Computed values

Calculations on Y3PdIn5 (P-62m) with r2SCAN+SOC yield a volume per atom of 24.0 Å³/atom.
With r2SCAN+D3(BJ), we obtain for HfZrTaSe6 (R3) an a of 6.341 angstrom, a lattice parameter c of 18.62 angstrom, a ρ of 7.102 g cm⁻³ and a ⟨d_NN⟩ of 2.619 angstrom.
Experiment gives VPt3 (Pm-3m) a = 3.87 Å (diffraction). With r2SCAN, we obtain for Cu3Au-type VPt3 an a of 3.898 angstrom, a ρ of 17.84 g cm⁻³, a ⟨d_NN⟩ of 2.756 angstrom and a shortest Pt nearest-neighbor distance of 2.756 angstrom.
Calculations on VNbO5 (P4/nmm) with LDA (remark: doubtful: it relaxed to a cell whose proportions differ from the given one's by over 8%) yield an effective mass of electrons of 1.43 m_0.
Calculations on InGaAl5P7 (R3m) with PBEsol yield a second-order elastic constant C33 of 161.4 GPa, a second-order elastic constant C44 of 38.45 GPa, a VRH Poisson's ratio of 0.275, an empirically estimated Vickers hardness of 6.638 GPa, a speed of sound (longitudinal, polycrystalline) of 6.854 km/s and an isotropic aggregate V_S of 3.816 km/s.
Calculations on ordered Ga0.5Al0.5Sb (Cm) with MACE-MPA-0 (machine-learned potential) yield a bulk modulus of 51 GPa.
With r2SCAN, we obtain for Cr2HfTaC2N2 (C2/m) a ρ of 10.35 g cm⁻³, a ⟨d_NN⟩ of 2.145 angstrom, an a of 9.905 angstrom, a length of lattice vector b of 3.129 angstrom, a lattice parameter c of 10.85 angstrom and a β angle of the conventional unit cell of 100.5 degrees.
Calculations on ordered InP0.125As0.5Sb0.375 (R3m) with r2SCAN yield a ρ of 5.472 g cm⁻³, a ⟨d_NN⟩ of 2.673 angstrom, an a of 4.421 angstrom, a lattice parameter c of 86.82 angstrom and an avg. NN distance at the In site (4 neighbors) of 2.711 angstrom.
Calculations on Mg2Pd6B (Fm-3m) (+3% uniaxial strain along [110], other dimensions held) with r2SCAN yield a D(E) averaged from about 0.2 eV below to about 0.2 eV above E_F of 0.283 states/eV per atom, a ΔE vs. the undeformed cell of 8.650 meV per atom and a uniaxial tensile stress (negative in compression) of 6.148 GPa.
In the lab, unstrained Ag (P63/mmc) shows a volume of 18.04 Å³/atom (diffraction). With SCAN, we obtain for 4H-metallic silver (+2% uniaxial strain along [11-20]) a volume per atom of 17.0 Å³/atom.
With HSE06, we obtain for BaAg2SiO3Se (Cmm2) (+1% biaxial strain in the (100) plane) an a of 7.887 angstrom, a length of lattice vector b of 9.455 angstrom, a lattice parameter c of 7.942 angstrom, a ρ of 5.699 g cm⁻³, a ⟨d_NN⟩ of 2.040 angstrom and a minimum distance from Ba to its nearest neighbors of 2.648 angstrom.
With HSE06@PBE, we obtain for Rb3SbBr6 (Fm-3m) a calculated VBM–CBM gap of 3.59 eV.
Calculations on Ag2SiTe3 (Cm) with WC (remark: doubtful: it includes the strain energy of another functional's geometry) yield a ΔH_f of 0.14 eV per atom.
Calculations on YInPbCl6 (P312) with PBEsol yield a hole effective mass (harmonic mean over directions) of 1.713 m_0.
With PET-OMat-S (machine-learned potential), we obtain for Co5RuAl6 (Cmmm) a volume per atom of 11.9 Å³/atom.
Calculations on ordered Sr0.5Ca0.5O (P-3m1) (P-3m1 order with 38% unlike pairs) with HSE06 yield a calculated VBM–CBM gap of 4.63 eV.